{"compound": "CePdP", "space_group": "P6₃/mmc, no. 194", "method": "PBEsol", "net magnetic moment μ [μB/atom]": 0.31}
{"compound": "Ca₂Pd₄AlGe₃", "space_group": "P4̄m2, no. 115", "method": "r²SCAN+SOC", "density of states within about 0.4 eV of the Fermi energy [states/eV per atom]": 0.479}
{"compound": "TiN", "space_group": "P6̄2m, no. 189", "measured": "TiN (Fm-3m): volume 9.49 Å³/atom (diffraction)", "method": "r2SCAN", "volume [Å³ per atom]": 10.5}
{"compound": "SrInB₂O₆", "space_group": "R3̄, no. 148", "system": "Al replacing B, 1 of 8 replaced", "method": "HSE06", "remark": "doubtful: it includes the strain energy of another functional's geometry", "substitution energy [eV]": -0.20}
{"compound": "alpha-V₂O₅", "system": "Mn replacing vanadium, 25% Mn-doped", "method": "LDA+U", "remark": "doubtful: it relaxed to a cell whose proportions differ from the given one's by over 8%", "total magnetic moment per cell [μB]": 2, "maximum local spin moment [μB]": 1.688}
{"compound": "(101)-oriented VMo₄Si₃ surface", "space_group": "I4/mcm, no. 140", "system": "film 4.3 angstroms in thickness", "method": "HSE06", "vacuum work function [eV]": 4.48}
{"compound": "paraelectric BaAl₂O₄", "system": "As replacing O (5-fold site), 3.12% As-doped", "method": "r²SCAN0", "theoretical E_gap (HOMO-LUMO) [eV]": 2.731, "total magnetic moment per cell [μB]": 1, "maximum local spin moment [μB]": 0.444}
{"compound": "La2Y6Ag3Au", "space_group": "I4mm", "method": "r2SCAN", "volume [Å³ per atom]": 27.7}
{"compound": "(100)-oriented CaRuNiSi₂ surface", "space_group": "I4̄m2, no. 119", "system": "film 4.0 angstroms in thickness", "method": "HSE06", "remark": "doubtful", "density of states within about 0.2 eV of the Fermi energy [states/eV per atom]": 0.427}
{"compound": "Ni2AgAl3", "space_group": "P4/mmm", "method": "r2SCAN", "density of states within about 0.4 eV of the Fermi energy [states/eV per atom]": 0.317, "VRH shear modulus G [GPa]": 60.97, "E_Hill [GPa]": 160.0, "single-crystal elastic constant C11 [GPa]": 219.3, "single-crystal elastic constant C12 [GPa]": 106.0, "single-crystal elastic constant C13 [GPa]": 123.0}
{"compound": "Th5Pb3", "space_group": "P63/mcm", "system": "Ga substituting for Pb, 1 in 12", "method": "r2SCAN", "a-axis lattice constant [Å]": 9.516, "cell length c [Å]": 6.517, "⟨d⟩ from the doped site to its 11 NNs [Å]": 3.413, "atomic volume change ΔΩ/Ω_0 [%]": -0.894}
{"compound": "ZrIrSn", "space_group": "P-62c", "system": "Cd substituting for Sn, 1 in 12", "method": "PBEsol", "density of states within about 0.4 eV of the Fermi energy [states/eV per atom]": 0.414}
{"compound": "(101)-oriented CsRu₂As₂ surface", "space_group": "I4/mmm, no. 139", "system": "film 15.5 angstroms in thickness", "method": "WC", "density of states within about 0.2 eV of the Fermi energy [states/eV per atom]": 0.727}
{"compound": "(110)-oriented Ca₃Al₂Ge₄ surface", "space_group": "C2/m, no. 12", "system": "film 3.8 angstroms in thickness", "method": "BLYP", "VBM depth below vacuum [eV]": 2.64}
{"compound": "(100)-oriented ordered InP₀.₄As₀.₆ surface", "space_group": "C2, no. 5", "system": "film 14.2 angstroms in thickness", "method": "HSE06", "mean nearest-neighbour (NN) spacing [Å]": 2.577, "height difference between the highest and lowest nuclei in the film [Å]": 13.16, "shortest nearest-neighbor distance [Å]": 2.388}
{"compound": "(100)-oriented Ag₂HgGeSe₄ surface", "space_group": "I4̄2m, no. 121", "system": "film 8.8 angstroms in thickness", "method": "PBEsol", "electron affinity (EA) [eV]": 5.06}